Simulation summary

DFT-PBEsol run on CaO4Zn3 (space group Fmm2), I-4-type ordering finished: configurational energy (I-42m ordering taken as zero) = 0.000 meV/atom
HSE06@PBE run on O6SnSr2Zr (space group P4/mmm) finished: calculated Eg^dir = 5.850 eV
HSE03 run on R8 silicon (space group R-3), (0001) plane strained biaxially by -1% finished: calculated E_gap = 0.00 eV [observed: unstrained Si (diamond cubic, Fd-3m): band gap 1.17 eV (0 K, literature experimental gap versus temperature)]
PET-MAD-S 1.6 (machine-learned potential) run on AsBGaP (space group R3m) (remark: without LO-TO splitting) finished: highest Γ-point phonon frequency = 664 1/cm
WC run on CHf2Si (space group Imm2) finished: average volume per atom = 14.4 Å3/atom
DFT-PBEsol run on Si4Sn (space group Cm) (remark: doubtful: the k-points may have missed a band edge, or a crossing of bands) finished: calculated E_gap = 0.19 eV
DFT-PBE run on titanium mononitride, (001) plane strained biaxially by +3.6% finished: density of states within about 0.2 eV of the Fermi energy = 0.465 states/eV per atom, mean magnitude of the group velocity on the Fermi surface = 6.528 10⁵ m/s, strain energy per atom = 42.02 meV/atom, mean in-plane normal stress in the tension-positive convention = 18.22 GPa
DFT-PBEsol run on Cu5Li (space group P6/mmm) finished: density of states within about 0.2 eV of the Fermi energy = 0.297 states/eV per atom
PBE+U+D3(BJ) run on Mg5ZnO6 (space group P4/mmm) finished: polycrystalline shear modulus in the Voigt-Reuss-Hill approximation = 117.7 GPa, VRH Young's modulus = 284.2 GPa, elastic stiffness constant C11 = 329.0 GPa, elastic stiffness constant C12 = 59.02 GPa, elastic stiffness constant C13 = 97.08 GPa
LDA (VWN) run on Cl6Mg2Zn (space group C2/m) finished: calculated Eg^dir = 4.468 eV
MACE-MPA-0 (machine-learned potential) run on C2SiTi (space group P6_3mc), +1.6% [0001] uniaxial strain finished: average volume per atom = 11.7 Å3/atom
DFT-PBEsol run on Zr5Ge3 (space group P63/mcm), +2% uniaxial strain along [0001] finished: lattice constant a = 7.992 angstrom, length of lattice vector c = 5.663 angstrom, crystal density = 7.146 g/cm^3, mean NN distance = 2.758 angstrom, minimum distance from Ge to its nearest neighbors = 2.733 angstrom, maximum distance from Ge to its first-shell neighbors = 3.342 angstrom [observed: unstrained Zr5Ge3 (D8_8, P63/mcm): a = 7.99, c = 5.59 Å; unstrained Zr5Ge3 (Mn5Si3 type, P63/mcm): density 7.29 g/cm³ (x-ray density)]
DFT-PBE run on C1b AuMnSn finished: lowest optical phonon frequency at Γ (imaginary shown as negative) = 137.8 1/cm
DFT-PBE run on Pt2GeSi (space group P21/m), +1.5% biaxial strain in the (010) plane finished: average volume per atom = 16.4 Å3/atom
DFT-PBE run on MgIn (space group P4/mmm), +2% biaxial strain in the (110) plane, other dimensions held finished: lowest optical phonon frequency at Γ (imaginary shown as negative) = 108.0 1/cm
PBE+U run on Al3CrEu (space group P6_3/mmc) finished: formation energy per atom = -0.06 eV atom⁻¹
PBE0@PBE run on Ge3S3Sb2Te3 (space group Cm), (100) plane strained biaxially by +1.5% finished: calculated Eg^dir = 1.518 eV
DFT-PBEsol run on Cd2Ge2I3N3 (space group R3) finished: density of states within about 0.2 eV of the Fermi energy = 0.227 states/eV per atom
rev-vdW-DF2 run on WMoSe4 (space group P-6m2) finished: calculated E_gap = 0.85 eV [observed: Mo0.5W0.5Se2 (monolayer, P63/mmc): optical gap 1.57 eV (monolayer, 300 K, photoluminescence)]
DFT-PBE run on HfSe3TeZr, two-dimensional structure (remark: doubtful) finished: workfunction = 4.95 eV
DFT (LDA) run on NbO5Ta (space group Pmn2_1), +1% [010] uniaxial strain finished: lattice constant a = 3.807 angstrom, cell length b = 3.906 angstrom, length of lattice vector c = 12.87 angstrom, crystal density = 6.141 g/cm^3, mean NN distance = 1.878 angstrom, minimum distance from Nb to its nearest neighbors = 1.801 angstrom
MACE-MPA-0 (machine-learned potential) run on Pb5Se2Te3 (space group C2/m), (001) plane strained biaxially by -1% finished: strain energy per atom = 1.634 meV/atom, mean in-plane normal stress in the tension-positive convention = -0.793 GPa
TPSS run on lead diiodide, two-dimensional structure, strained +1% along both in-plane axes finished: strain energy per atom = 0.618 meV/atom, average in-plane stress (tensile positive) = 0.160 N/m
MACE-MPA-0 (machine-learned potential) run on Cd2MgO6Zn3 (space group P3m1) (remark: without LO-TO splitting) finished: highest Γ-point phonon frequency = 557 1/cm